Computed values

## BaTi2Ir2 (I4/mmm)
HSE06 hybrid DFT results
remark: without LO-TO splitting
top zone-centre optical mode: 302 cm^-1

## aluminium diboride (P6/mmm)
DFT-LDA results
remark: without LO-TO splitting
top zone-centre optical mode: 1005 cm^-1
experimental value: highest zone-centre phonon = 980 cm⁻¹ (hexagonal AlB2-type, Raman scattering)

## dicobalt nitride (Pnnm), +2.4% equibiaxial strain in (001), other strain components zero
HSE06 hybrid DFT results
remark: without LO-TO splitting
top zone-centre optical mode: 604 cm^-1

## CuAu5 (Cmmm)
DFT (PBEsol) results
remark: without LO-TO splitting
top zone-centre optical mode: 158 cm^-1

## BaMg4Ge2Si (P4/mmm)
PET-MAD-S 1.6 (machine-learned potential) results
remark: without LO-TO splitting
top zone-centre optical mode: 302 cm^-1

## NbVW2 (Fm-3m)
r2SCAN meta-GGA results
remark: without LO-TO splitting
top zone-centre optical mode: 275 cm^-1

## RbAu2PS4 (I222), in the unit cell of RbAu2PSe4
HISS+SOC results
remark: without LO-TO splitting
top zone-centre optical mode: 543 cm^-1

## TiMoSSe3 (P3m1)
DFT-LDA results
remark: without LO-TO splitting
top zone-centre optical mode: 386 cm^-1

## BaAg2PtAu (I4mm)
MACE-MPA-0 (machine-learned potential) results
remark: without LO-TO splitting
top zone-centre optical mode: 129 cm^-1

## LaAgO3 (R-3c)
r2SCAN meta-GGA results
remark: without LO-TO splitting
top zone-centre optical mode: 567 cm^-1

## Ba3Mg2As4 (C2/m), at 1.5 GPa
PET-OMAD-S+D3(BJ) (machine-learned potential) results
remark: without LO-TO splitting
top zone-centre optical mode: 282 cm^-1

## LaLuO3 (Pnma), -1% biaxial strain in the (001) plane
DFT (PBEsol) results
remark: without LO-TO splitting
top zone-centre optical mode: 635 cm^-1

## CuAu-I-type MnPd
HSE06 hybrid DFT results
remark: not the ground state; without LO-TO splitting
top zone-centre optical mode: 203 cm^-1

## Z-phase TaCrN, +1% equibiaxial strain in (100), other strain components zero
HSE06 hybrid DFT results
remark: without LO-TO splitting
top zone-centre optical mode: 593 cm^-1

## VRu5 (Cmmm)
r2SCAN meta-GGA results
remark: without LO-TO splitting
top zone-centre optical mode: 242 cm^-1

## SrIrCuZn (R3m)
r2SCAN meta-GGA results
remark: without LO-TO splitting
top zone-centre optical mode: 239 cm^-1